DFT results

WS2 [P63/mmc], +3% biaxial strain in the (0001) plane | PBE+D3(BJ) | lowest zone-center optical phonon frequency (negative if imaginary): 27.04 cm^-1 | average electronic part of the relative permittivity: 12.07 [experiment: unstrained WS2 (3R, R3m): electronic permittivity = 19 (in the basal plane, 298 K, derived from reflectance at 0.83 um)]
MgSc₂Al [Fm-3m, No. 225] | DFT-r2SCAN | density of electronic states g(E) within roughly 0.2 eV on either side of the Fermi level: 0.612 states/eV per atom | Fermi-surface average of v_F: 3.579 10⁵ m/s
rock-salt InP [Fm-3m, No. 225] | PET-MAD-S 1.6 (machine-learned potential) | volume per atom: 20.7 Å³ per atom [experiment: InP (F-43m): volume = 25.27 Å³/atom (diffraction)]
TaReMo2P4 [Pmm2] | AM05 | density of electronic states g(E) within roughly 0.2 eV on either side of the Fermi level: 0.376 states/eV per atom
YInGa₂O₆ [P-3m1, No. 164], +3% biaxial strain parallel to (0001), zero out-of-plane strain | DFT (LDA) | electron effective mass m*: 0.28 mₑ
InAlO₃ [I4/mcm, No. 140] | DFT-PBE | lowest zone-center optical phonon frequency (negative if imaginary): -262.6 cm^-1
ordered Sn₀.₅Ge₀.₅S [P1, No. 1] | DFT-PBEsol (remark: doubtful: it includes the strain energy of another functional's geometry) | ΔE_f: -0.40 eV/atom
Pt₇Ni [P2/m, No. 10], +1% equibiaxial strain in (001) | DFT-PBEsol | volume per atom: 14.7 Å³ per atom
Mn6SnGeC2 [P4/mmm], -3% biaxial strain in the (001) plane | DFT-PBE | density of electronic states g(E) within roughly 0.2 eV on either side of the Fermi level: 0.678 states/eV per atom | spin polarization near E_F: -38.03 % | largest local magnetic moment (spin contribution): 1.087 μ_B
ordered Si₁.₅Sn₀.₅C [P3m1, No. 156], -2.4% equibiaxial strain in (0001) | DFT-PBE | strain along the (0001) plane normal: 1.073 %
Pb2HfSnO6 [P4/mmm] | HSE06@PBE | calculated bandgap energy: 3.62 eV
rutile GeO₂, [001] axis strained uniaxially by -3% | DFT-PBE | unit-cell parameter a: 4.519 Å | c: 2.807 Å | volumetric mass density: 6.061 g/cc | avg. NN distance r_NN: 1.865 Å | min. Ge–1NN distance: 1.865 Å | longest Ge–neighbour distance in the first coordination sphere: 1.967 Å [experiment: unstrained GeO2 (rutile, P42/mnm): a = 4.39, c = 2.86 Å; unstrained GeO2 (α, tetragonal, P42/mnm): density = 6.239 g/cm³ (293 K)]
rutile SnO2 [P42/mnm], at 12 GPa | DFT (LDA) | hole effective mass (harmonic mean over directions): 1.315 mₑ
ordered Mg₀.₁₂₅Zn₀.₈₇₅Te [Pm, No. 6], [100] axis strained uniaxially by +0.8% | DFT-PBEsol | volume per atom: 28.7 Å³ per atom
Cd4Te3Se, sheet | DFT-PBE | work function φ: 4.76 eV
fcc Ti | DFT (LDA) | incompressibility: 124 GPa [experiment: Ti (P63/mmc): bulk modulus = 107.7 GPa (293 K)]